Calculated properties

Compound  Symmetry  Case  Method  Result  lab value
zinc-blende ZnSe  -  +2% uniaxial strain along [001]  HSE06@PBE  calculated band gap Eg 2.31 eV  unstrained ZnSe (cubic, F-43m): band gap 2.67 eV (300 K)
InB3N4  P-43m  -  PET-OMAD-S (machine-learned potential)  longitudinal wave speed cL in a polycrystal 9.521 km s⁻¹; vt (polycrystal) 5.446 km s⁻¹; ΘD (elastic) 901.0 K  -
beta-strontium cyanamide  -  +1.6% biaxial strain in the (0001) plane  DFT-PBEsol  volume per atom 17.3 Å³/atom  unstrained SrCN2 (R-3m): volume 17.12 Å³/atom (293 K, diffraction)
TaWN2  Imm2  -  DFT-PBEsol  calculated band gap Eg 0.00 eV  -
Lu2InN3  P-3m1  -  TPSS  calculated minimum direct energy gap 2.053 eV  -
A15 Mo3Ga  Pm-3n  -  DFT-PBE  density of states N(E) averaged over approximately EF ± 0.2 eV 0.474 states/eV per atom  -
fluorite cerium dioxide  -  -2% uniaxial strain along [111]  DFT-HSE06  calculated band gap Eg 3.61 eV  unstrained CeO2 (cubic, Fm-3m): band gap 3.2 eV
HfWVC2  R3m  -  DFT-PBEsol  B0 254 GPa  -